crystal	symmetry	case	theory	remark	result	experiment
PtTe	-	ultrathin sheet	WC	-	density of states within about 0.2 eV of the Fermi level 0.619 states/eV per atom	-
Li$_2$AgBi	F$\bar{4}$3m	-	PET-OMAD-S (machine-learned potential)	-	formation energy -0.38 eV/atom	-
ordered TiTa0.5Nb0.5CuRu	Pmm2	2 + 2 superlattice	WC	doubtful: it includes the strain energy of another functional's geometry	formation energy -0.23 eV/atom	-
GaS (gallium(II) sulfide)	-	ultrathin sheet, 2L, parallel orientation, S eclipsing S	LDA	-	electron affinity 4.08 eV	-
Ga$_2$AlAs$_2$Sb	Imm2	-	PW91	doubtful: it includes the strain energy of another functional's geometry	formation energy -0.30 eV/atom	-
Li$_2$TaNbO$_6$	R3	SL with (m, n) = (2, 2)	PBEsol	-	volume 10.5 Å³/atom	-
Pt (platinum)	-	-	PW91	-	density of states within about 0.4 eV of the Fermi level 1.566 states/eV per atom	-
CsRbCa$_2$Y$_2$Te$_6$	Amm2	SL with (m, n) = (1, 1)	PBE	-	formation energy -1.34 eV/atom	-
InGaNAs	Pm	SL with (m, n) = (1, 1)	PBEsol	-	volume 18.8 Å³/atom	-
CsSnClI2	P4/mmm	-	PBE	-	formation energy -1.19 eV/atom	-
TiVO$_4$	Cmmm	SL with (m, n) = (1, 1)	LDA	doubtful: it includes the strain energy of another functional's geometry	formation energy -3.05 eV/atom	-
Cs$_2$HgPbF$_6$	P4/mmm	SL with (m, n) = (1, 1)	LDA (VWN)	-	hole mass (harmonic mean over directions) 0.485 m_e	-
MoTe$_2$ (molybdenum ditelluride)	-	ultrathin sheet, 2L, θ = 0°, Te-over-hollow registry	LDA (VWN)	-	calculated band gap 0.99 eV	-
MoSe$_2$ (molybdenum diselenide)	-	ultrathin sheet, 180°-twisted bilayer, Se-on-Se stacking	GLLB-SC	-	calculated smallest direct gap 2.079 eV	-
tetragonal WSi2	I4/mmm	-	PBEsol	-	density of states within about 0.4 eV of the Fermi level 0.119 states/eV per atom	-
HfZrCr$_2$C$_2$N$_2$	P3m1	SL with (m, n) = (1, 1)	r2SCAN	not the ground state	magnetic moment 0.58 μB/atom	-
Mn2NiCuSb2	P-4m2	-	SevenNet-0 (machine-learned potential)	-	elastic constant C44 21.02 GPa	-
ZnCNi$_3$	Pm$\bar{3}$m	-	SevenNet-0 (machine-learned potential)	-	formation energy -0.09 eV/atom	-
hexagonal La2O3	P-3m1	-	optB88-vdW	-	volume 16.6 Å³/atom	La2O3 (Ia-3): volume 18.62 Å³/atom (diffraction)
MoWN$_2$	P$\bar{6}$m2	SL with (m, n) = (4, 4)	PBE	-	density of states within about 0.4 eV of the Fermi level 0.460 states/eV per atom	-
ScSbSe$_2$Te	-	ultrathin sheet	HSE06	-	calculated band gap 1.04 eV	-
ZrAlFe4	F-43m	1 + 1 superlattice	PBEsol	-	formation energy -0.34 eV/atom	-
NbWCN	Pmm2	-	AM05	-	density of states within about 0.4 eV of the Fermi level 0.155 states/eV per atom	-
rutile titanium dioxide	-	-	PBE	-	calculated band gap 1.88 eV	band gap 2.9 eV (rutile, indirect)